DFT results

- SiGe in I-4m2: PBE average volume per atom 22.1 Å3/atom
- cubic strontium titanate: PBEsol average volume per atom 11.8 Å3/atom; vs experiment: volume 11.91 Å³/atom (diffraction)
- PbGeCTe in R3m: rev-vdW-DF2 average volume per atom 21.7 Å3/atom
- Pb4SSe2Te in Pmm2, at a pressure of 1.5 GPa: PBEsol average volume per atom 28.2 Å3/atom
- pyrite-type CdS2: rSCAN average volume per atom 21.3 Å3/atom
- MgZn3O4 in P3m1, -0.5% isotropic strain within the (0001) plane: PET-MAD-S 1.6 (machine-learned potential) average volume per atom 11.7 Å3/atom
- NbMo3Se8 in Imm2: GFN1-xTB (tight binding) average volume per atom 19.2 Å3/atom
- CaSbSe3 in R-3: PBE+D3(BJ) average volume per atom 28.8 Å3/atom
- WO3 in P1: PBE average volume per atom 16.2 Å3/atom; vs experiment: WO3 (P21/c): volume 13.24 Å³/atom (diffraction)
- ZrSi4GeN8 in I-4, -1.6% isotropic strain within the (001) plane: GFN1-xTB (tight binding) average volume per atom 11.1 Å3/atom
- Ga5PAs2Sb2 in R3m: PBE average volume per atom 25.6 Å3/atom
- ScGe2SbTe5 in P3m1, -0.75% isotropic strain within the (0001) plane: rev-vdW-DF2 average volume per atom 28.9 Å3/atom